{"formula": "tetragonal Ti₂Ag", "sg": "#139", "case": "arsenic-for-titanium substitution, substituted fraction x = 1/18", "xc": "HSE06", "density of states within about 0.4 eV of the Fermi level [states/eV per atom]": 0.510}
{"formula": "monoclinic CaPS₃", "sg": "#12", "xc": "LDA", "remark": "without LO-TO splitting", "highest zone-center phonon [cm⁻¹]": 564}
{"formula": "monoclinic Ta₂Pt₄Ni₃ (001)", "sg": "#12", "case": "slab thickness = 22.6 Å", "xc": "r2SCAN", "mean distance to the nearest neighbour [Å]": 2.613, "distance between the film's outermost nuclei [Å]": 21.64, "shortest distance between two atoms [Å]": 2.548}
{"formula": "cubic TiNbCo₆", "sg": "#225", "case": "hafnium-for-titanium substitution, substituted fraction x = 1/4", "xc": "r2SCAN+SOC", "density of states within about 0.4 eV of the Fermi level [states/eV per atom]": 0.985}
{"formula": "Pt2Se3Te", "sg": "P3m1", "case": "neutral Se-on-Pt antisite (site 3 of 4), 36-atom cell, from the pure elements", "xc": "OFR2", "remark": "doubtful: it includes the strain energy of another functional's geometry", "formation energy [eV]": 1.61}
{"formula": "tetragonal VCrPd₁₄", "sg": "#123", "xc": "r2SCAN", "density of states within about 0.4 eV of the Fermi level [states/eV per atom]": 1.186, "spin polarisation near the Fermi level [%]": 29.08, "largest spin moment on one atom [μB]": 3.341}
{"formula": "tetragonal ordered Mg₀.₂Cd₀.₈Se (100)", "sg": "#82", "case": "slab thickness = 4.8 Å", "xc": "HISS", "computed band gap [eV]": 2.72}
{"formula": "Ru3Co2Ni2", "sg": "R-3m", "case": "(10-11) surface, 8.9 Å film", "xc": "PBEsol", "surface energy [J/m²]": 2.90}
{"formula": "delafossite copper aluminum oxide (112̄0)", "sg": "#166", "case": "slab thickness = 7.1 Å", "xc": "r2SCAN", "surface energy [J/m²]": 1.57}
{"formula": "triclinic ordered KInI₂.₅Br₀.₅", "sg": "#1", "xc": "HISS+SOC", "volume [Å³ per atom]": 43.7}
{"formula": "monoclinic RbCaBrI₂ (010)", "sg": "#11", "case": "slab thickness = 4.6 Å", "xc": "HSE06", "surface energy [J/m²]": 0.11}
{"formula": "rhombohedral PrAlH₆ (112̄0)", "sg": "#166", "case": "slab thickness = 6.3 Å", "xc": "HSE03", "electron affinity [eV]": 2.96}
{"formula": "tetragonal Sr₄ZnIn₃ (110)", "sg": "#123", "case": "slab thickness = 13.9 Å", "xc": "PBEsol", "density of states within about 0.2 eV of the Fermi level [states/eV per atom]": 0.759}
{"formula": "trigonal ordered Mg₀.₅Zn₀.₅MoN₂", "sg": "#164", "xc": "LDA", "computed widest gap near the Fermi level [eV]": 0.649, "computed gap between filled and empty levels [eV]": 0.649}
{"formula": "tetragonal cadmium diarsenide", "sg": "#98", "case": "bismuth-for-arsenic substitution, 6.25% Bi-doped", "xc": "HSE06", "lattice constant a [Å]": 8.110, "lattice constant c [Å]": 4.737, "mean distance from the doped site to its 4 nearest neighbours [Å]": 2.826, "change in volume per atom [%]": 2.024}
{"formula": "monoclinic Li₂MnI₅", "sg": "#8", "case": "neutral iodine vacancy defect (site 1 of 4), relative to the pure elements, supercell of 32 atoms", "xc": "r2SCAN", "formation energy [eV]": 0.70}
{"formula": "cubic magnesium silicide", "sg": "#225", "xc": "PBEsol", "longitudinal speed of sound in a polycrystal [km/s]": 7.695, "transverse speed of sound in a polycrystal [km/s]": 4.826, "elastic Debye temperature [K]": 572.8, "observed": "Debye temperature 578 K (from elastic constants, from measured elastic constants)"}
{"formula": "tetragonal LaFeIrSi₂ (100)", "sg": "#119", "case": "slab thickness = 8.1 Å", "xc": "HSE06", "remark": "doubtful: it includes the strain energy of another functional's geometry", "surface energy [J/m²]": 1.15}
{"formula": "Pd2Pt3Te", "sg": "C2/m", "xc": "PBEsol", "remark": "doubtful: the cell and its end members may not have kept one structure", "energy of mixing from Pd5Te and Pt5Te in the C2/m structure [meV/atom]": -38.81}
{"formula": "monoclinic ordered Cs₀.₅Rb₀.₂₅K₀.₂₅CdP", "sg": "#12", "xc": "AM05", "remark": "doubtful: it includes the strain energy of another functional's geometry", "energy of mixing from CsKCd2P2 and CsRbCd2P2 in the P-3m1 structure [meV/atom]": 1.862}
{"formula": "orthorhombic ScPdGa", "sg": "#62", "xc": "r2SCAN", "density of states within about 0.4 eV of the Fermi level [states/eV per atom]": 0.480}
{"formula": "monoclinic Mo₃VS₆Se₂", "sg": "#6", "case": "neutral selenium vacancy defect (next to 1 Mo and 2 V), 24 atoms/cell", "xc": "r2SCAN+D3(BJ)", "mean outward shift of the defect site's first shell of neighbours [Å]": 0.093, "largest shift of a host atom [Å]": 0.391}
{"formula": "Ag2PdSnF8", "sg": "P-1", "case": "(110) surface, 11.2 Å film", "xc": "r2SCAN", "surface energy [J/m²]": 0.13}
{"formula": "tetragonal Pt₄PdAu", "sg": "#123", "xc": "r2SCAN", "density of states within about 0.4 eV of the Fermi level [states/eV per atom]": 1.255}